Formula, Space group, Theory, Remark, Calculated E_gap [eV], lab value
WO2F, #74, r²SCAN+rVV10, -, 0.00, -
SrLaAuPb, F-43m, r²SCAN+rVV10, -, 0.00, -
KWO2N, #99, DD-r²SCANH with spin-orbit coupling, -, 3.43, -
1T-ZrSe2, #164, r²SCAN+rVV10, -, 0.59, band gap 1.2 eV (1T)
SrMnBr4, P2/m, r²SCAN+U+rVV10, -, 3.87, -
Hg2SiTe4, #82, DFT-HSE06, -, 1.30, -
elpasolite K2NaInF6, -, DFT-HSE06, -, 7.65, -
Ag2HgSnTe4, #82, DFT-HSE06, -, 0.50, -
Rb2Bi2S3F2, #12, DD-r²SCANH with spin-orbit coupling, -, 1.64, -
GaPH2Br2, #44, DFT-HSE06, -, 3.72, -
TlLaSe3, Pmmn, DFT-HSE06, -, 1.30, -
Rb3TbF6, #14, DFT-HSE06, 4f levels left out, 8.39, -